[DFT-HSE06] trigonal Al₅B₂N₈Y (P3m1, No. 156): calculated smallest direct gap = 3.116 eV
[ωB97X] monoclinic C₂H₈BrN (C2/m, No. 12), lattice fixed to that of C₂H₈IN: calculated smallest direct gap = 10.43 eV
[DFT-HSE06] monoclinic As₃Ga₂K₂ (P2₁/c, No. 14), +2.25% strain along [100], no Poisson relaxation: calculated smallest direct gap = 1.710 eV, mh* (harmonic average over directions) = 0.383 m0, elastic strain energy = 2.909 meV atom⁻¹, uniaxial stress (+ tensile, − compressive) = 1.530 GPa
[r²SCAN+D3(BJ)] Cr2S3Se (P3m1): calculated smallest direct gap = 0.537 eV
[LDA (VWN)] stannite copper zinc germanium sulfide, +4.5% [001]/[100] shear strain: calculated smallest direct gap = 0.348 eV; vs experiment: unstrained Cu2ZnGeS4 (stannite, I-42m): band gap = 2.25 eV (300 K, direct)
[N12-SX] monoclinic Ca₂O₈SeW (P2/c, No. 13), +1.5% uniaxial deformation along [100]: calculated smallest direct gap = 5.973 eV
[DFT-HSE06] zinc-blende CdSe (F-43m), +1.5% uniaxial strain along [111]: calculated smallest direct gap = 1.444 eV, mh* (harmonic average over directions) = 0.276 m0, elastic strain energy = 0.587 meV atom⁻¹, uniaxial stress (+ tensile, − compressive) = 0.914 GPa; vs experiment: unstrained CdSe (P63mc): hole mass = 0.6 m_e; unstrained CdSe (sphalerite, F-43m): band gap = 1.7 eV (300 K, direct)
[GLLB-SC] tetragonal GeO₈Zr₃ (I4̄2m, No. 121), external pressure of 3 GPa: calculated smallest direct gap = 7.342 eV
[PBE0] monoclinic Ag₃P₁₁ (Cm, No. 8), -4.5% biaxial strain in (001), no Poisson relaxation: calculated smallest direct gap = 2.481 eV
[DFT-HSE06] monoclinic As₃Fe₂Pt₂SbZr₄ (C2, No. 5): calculated smallest direct gap = 1.639 eV
[DFT-r2SCAN] orthorhombic ScNbO₄ (scandium niobate) (Cmmm, No. 65), +0.8% uniaxial deformation along [100]: calculated smallest direct gap = 2.440 eV; vs experiment: ScNbO4 (P2/c): optical gap = 4.8 eV (from a fit with excitons, not a Tauc plot, at room temperature, by diffuse reflectance, on a powder)
[PBEsol+D3(BJ)] Rb3SbBr6 (Fm-3m), at 6 GPa: calculated smallest direct gap = 2.578 eV
[HSE06+D3(BJ)] YOI (R-3m), -1.2% biaxial strain in the (0001) plane: calculated smallest direct gap = 3.276 eV
[SCAN] Li5AsO5 (C2/m): calculated smallest direct gap = 3.768 eV
[GLLB-SC] N (P63/mmc), +2% biaxial strain in the (0001) plane, other dimensions held: calculated smallest direct gap = 11.32 eV; vs experiment: N2 (Pa-3): optical gap = 8.5 eV (film, 6 K, VUV absorption)
[GW (G₀W₀@r²SCAN)] tetragonal F₅GeK₂NaO (I4mm, No. 107): calculated smallest direct gap = 7.286 eV
[DFT-HSE06] trigonal Ba₂HfO₉SrZr₂ (P3̄m1, No. 164): calculated smallest direct gap = 5.135 eV, mh* (harmonic average over directions) = 1.201 m0
[DFT-r2SCAN] Al7PAs6 (R3m), -1% biaxial strain in the (0001) plane: calculated smallest direct gap = 2.646 eV
[DFT-HSE06] Zn2Sb2O7 (C2/m), +2.4% uniaxial strain along [001], other dimensions held: calculated smallest direct gap = 3.455 eV, elastic strain energy = 1.866 meV atom⁻¹, uniaxial stress (+ tensile, − compressive) = 1.978 GPa
[DD-PBE0] monoclinic Ag₂Se₃Si (Cc, No. 9), external pressure of 3 GPa: calculated smallest direct gap = 1.944 eV
[GW (G₀W₀@r²SCAN)] C6H8B2O4 (P-1), +2.4% biaxial strain in the (010) plane, other dimensions held: calculated smallest direct gap = 6.040 eV
[LDA (VWN)] delafossite silver indium oxide (R3̄m, No. 166): calculated smallest direct gap = 0.961 eV; vs experiment: smallest direct gap = 3.0 eV (3-layer polytype, powder, diffuse reflectance)
[PBE0-1/3] MgCd2HgS4 (I-42m): calculated smallest direct gap = 3.395 eV, median optical transition energy = 8.234 eV
[mTASK] rhombohedral Bi₃SbSeTe₅ (R3m, No. 160), external pressure of 0.5 GPa: calculated smallest direct gap = 0.892 eV